First-principles data

With OFR2, we obtain for HfZrMoN3 (P63mc) a ΔHf of -1.36 eV/atom.
With DFT-PBEsol, we obtain for SrHfCoAs2 (I-4m2) a magnetic moment per atom of 0.18 μ_B/atom.
With DFT (r2SCAN), we obtain for Ge5SSeTe3 (Cm) a cell volume per atom of 25.9 Å^3/atom.
Calculations on Na2MgC2O6 (R-3m) with EV93 yield a calculated electronic band gap of 3.92 eV.
Calculations on Ag2GeSiSe4 (Fmm2) with DFT-PBEsol yield a ΔHf of -0.19 eV/atom.
With hybrid DFT (HSE06), we obtain for LiAgGa2Te4 (I-4) a calculated electronic band gap of 1.90 eV.
Calculations on Ca4PoTe3 (Pm-3m) with PET-MAD-S 1.6 (machine-learned potential) yield a cell volume per atom of 33.1 Å^3/atom.
Calculations on Sb4O2S2TeSe (Cm) with HSE06+D3(BJ) yield a calculated electronic band gap of 0.97 eV.
With BEEF-vdW, we obtain for K4NiP2S8 (P-1) a calculated electronic band gap of 1.23 eV.
Calculations on Sr2Sc (R-3m) with OFR2 (remark: doubtful: it includes the strain energy of another functional's geometry) yield a ΔHf of 0.35 eV/atom.
With DFT-PBEsol, we obtain for V5Pt (Cmmm) a ΔHf of -0.27 eV/atom.
Calculations on LaPd2SbAs (Cmcm) with HISS yield a DOS near EF (about ±0.2 eV) of 0.232 states/eV per atom.
With DFT-PBEsol, we obtain for NiSi2 (Fm-3m) a lowest optical-branch frequency at the BZ center (negative for an imaginary mode) of 310.3 1/cm, a dimensionless electron–phonon coupling λel-ph of 0.269 and an average distance an electron travels between collisions at 300 K of 13.52 nm.
With DFT (r2SCAN), we obtain for Nb5Mo3 (P4/mmm) (remark: without LO-TO splitting) a highest-frequency Γ mode without LO–TO splitting of 250 1/cm.
With DFT (r2SCAN), we obtain for Cs2KRbCa4Sb4 (I4mm) (-1% uniaxial strain along [100]) a cell volume per atom of 41.8 Å^3/atom.
In the lab, AuAgTe4 (P2/c) shows a highest zone-centre phonon of 158 cm⁻¹ (300 K, polarized Raman). With DFT-PBEsol, we obtain for AuAgTe4 (P2/c) (remark: without LO-TO splitting) a highest-frequency Γ mode without LO–TO splitting of 169 1/cm.
Calculations on LaZnGa3 (I-4m2) with DFT-PBEsol yield a lattice parameter a of 4.301 Å, a lattice parameter c of 10.42 Å, a density ρ of 7.125 g cm⁻³ and a nearest-neighbor distance averaged over all atoms of 2.659 Å.
With PET-OMAD-S (machine-learned potential), we obtain for Lu2Pd2Si (Immm) a ΔHf of -0.90 eV/atom.
With hybrid DFT (HSE06), we obtain for Ir4Pt (I4/m) a cell volume per atom of 14.2 Å^3/atom.
Calculations on Cs2MgBrClI2 (Immm) with DFT-PBEsol yield an electron effective mass m* of 0.38 m₀.
With hybrid DFT (HSE06), we obtain for RbCdIrBr4Cl2 (C2) a calculated electronic band gap of 3.37 eV.
When unstrained CuAlSe2 (I-42d) is measured, the volume is 21.54 Å³/atom (diffraction). Calculations on CuAu-ordered CuAlSe2 (P-4m2) (+0.8% uniaxial strain along [110]) with vdW-DF-cx yield a cell volume per atom of 21.4 Å^3/atom.
With DFT (r2SCAN), we obtain for W2Si3C5 (P3m1) a lowest optical-branch frequency at the BZ center (negative for an imaginary mode) of 56.63 1/cm.
With HSE06+D3(BJ), we obtain for Cu2MoBr6 (R-3) a bulk modulus of 25 GPa.
With HISS, we obtain for Al3BN2As2 (P3m1) a DOS near EF (about ±0.2 eV) of 0.037 states/eV per atom.
With DFT (LDA), we obtain for GeIn2Te4 (R-3m) a ΔHf of -0.21 eV/atom.
Calculations on Cd5S3SeTe (R3m) with DFT (r2SCAN) (remark: doubtful) yield a lattice thermal conductivity κL along c at 300 K of 2.543 W/mK.
With PBE0, we obtain for Fr2PI5 (I4mm) a cell volume per atom of 51.0 Å^3/atom.
With DFT (LDA), we obtain for delafossite CuAlO2 (R-3m) (+1% uniaxial strain along [0001]) a calculated Eg^dir of 2.534 eV.
With DFT-PBEsol, we obtain for NaBC (P6_3/mmc) an onset of the high-absorption region (α ≥ 10/μm) of 1.401 eV, a power reflection coefficient at 589 nm of 30.19 %, a refractive index at a wavelength of 589 nm of 3.015, an absorption index k at 589 nm of 1.075, a refractive index at a wavelength of 193 nm of 1.882 and an absorption index k at 193 nm of 1.316.
Calculations on NbPt2 (Immm) (+3% uniaxial strain along [010]) with CHGNet 0.3.0 (machine-learned potential) (remark: without LO-TO splitting) yield a highest-frequency Γ mode without LO–TO splitting of 106 1/cm.
With DFT (r2SCAN), we obtain for La2Zn2I (P-6m2) a density ρ of 6.208 g cm⁻³, a nearest-neighbor distance averaged over all atoms of 2.985 Å, a lattice parameter a of 4.423 Å, a lattice parameter c of 8.455 Å and a mean Zn-site bond distance (CN = 3) of 2.553 Å.